Simulation summary

DFT (PBEsol) gives ZrWMo4N6 [P3m1] (+2.4% uniaxial strain along [1-100]) an a of 2.911 Å, a c of 17.07 Å, a density of 9.998 g cm⁻³, an avg. NN distance rNN of 2.168 Å, a shortest Mo–neighbor distance in the first coordination shell of 2.144 Å and a longest Mo bond length in the first coordination shell of 2.212 Å.

GW (G₀W₀@PBE) gives GaAl2N3 [P3m1, no. 156] a theoretical band gap Eg of 4.29 eV. When GaAl2N3 (alloy, P63mc) is measured, the band gap is 4.87 eV (film, optical transmittance and reflectance).

PBE+U predicts that La3Al5CrO14 [C2, no. 5] has an atomic volume of 12.6 Å³ per atom.

PET-OMat-S+D3(BJ) (machine-learned potential) predicts that Hf2ZrTiS8 [P2/m, no. 10] has a K0 of 45 GPa.

MS2 gives cubic germanium monoselenide (-1.5% biaxial strain in the (001) plane) an atomic volume of 21.0 Å³ per atom. When unstrained GeSe (Pnma) is measured, the volume is 22.91 Å³/atom (diffraction).

LAK predicts that Mg2AsCl [R3m] (+1.5% biaxial strain in the (0001) plane) has a total energy per atom referenced to zero strain of 3.430 meV atom⁻¹ and a half-trace of the in-plane stress tensor (compression negative) of 1.364 GPa.

rev-vdW-DF2 predicts that CoSBr [Pmmn] (on the lattice of RhSBr) has a N(EF) of 0.346 states/eV per atom.

DFT-LDA predicts that Ge2SiN4 [P21/m, no. 11] has a hole effective mass mh* harmonically averaged over directions of 1.447 mₑ.